Computed values

crystal, space group, system, method, remark, average volume per atom [Å³/atom], lab value
Pd6GeSi2, P-62m, -, DFT-LDA, -, 14, -
ordered Au₃Sn₀.₅Ge₀.₅, #25, under biaxial strain of -1.6% in the (001) plane, PET-MAD-S 1.6 (machine-learned potential), doubtful: it relaxed to a cell whose proportions differ from the given one's by over 8%, 18, -
Cu3N, Pm-3m, -2.4% uniaxial strain along [001], AM05, -, 13, unstrained Cu3N (Pm-3m): volume 13.87 Å³/atom (diffraction)
Ti, Im-3m, -, DFT (PBE), -, 17, "volume 17.68 Å³/atom (298 K, diffraction)"
NbMo₂ReS₈, #187, under biaxial strain of +1.6% in the (0001) plane, PBE+D3(BJ), -, 18, -
Pt4GeSi3, Pm, -1.6% uniaxial strain along [010], DFT (PBE), -, 16, -
CuInSn₂P₄, #82, -, PET-MAD-S 1.6 (machine-learned potential), -, 23, -
Cd2SSe, R3m, +1.5% biaxial strain in the (0001) plane, SevenNet-l3i5 (machine-learned potential), -, 28, -
YSc₂AlN₄, #47, -, DFT (PBEsol), -, 11, -
InSn, #67, at 1 GPa, MACE-MPA-0 (machine-learned potential), doubtful: it relaxed to a cell whose proportions differ from the given one's by over 8%, 27, -
SrPbHfTiO6, Pmm2, -3.6% uniaxial strain along [100], DFT (PBEsol), -, 13, -
ordered Ge₀.₅Si₀.₅O₂, #5, -, DFT (PBEsol), -, 16, -
LaCo₃Sn₇, #167, -, DFT (PBE), -, 21, -
Au₂O in the cuprite structure, -, -, DFT-LDA, -, 17, -
LaScF₆, #10, -, SCAN, -, 15, -
In3TeSeS, Cm, -, PBE+D3(BJ), -, 31, -
WSnSi, #8, -, DFT (PBEsol), -, 16, -
RbZn₂Al₂, #139, -, PET-OMat-S (machine-learned potential), doubtful: it relaxed to a cell whose proportions differ from the given one's by over 8%, 24, -
TiN, #194, -, DFT (PBE), -, 10, TiN (Fm-3m): volume 9.49 Å³/atom (diffraction)
trigonal Se, #154, at 3 GPa, PBE+D3(BJ), -, 22, Se (P3121) at ambient pressure: volume 27.26 Å³/atom (diffraction)
HfTa, #65, -, r2SCAN+SOC, -, 20, -
Cs₂CuAlCl₆, #123, -, DFT (PBE), -, 28, -
FePtNi₂, #25, uniaxial [100] strain of +1.5%, EAM (force field), -, 12, -
MnZn₃, #194, uniaxial [11̄00] strain of +1%, DFT (PBEsol), -, 13, unstrained MnZn3 (Pm-3m): volume 14.38 Å³/atom (diffraction)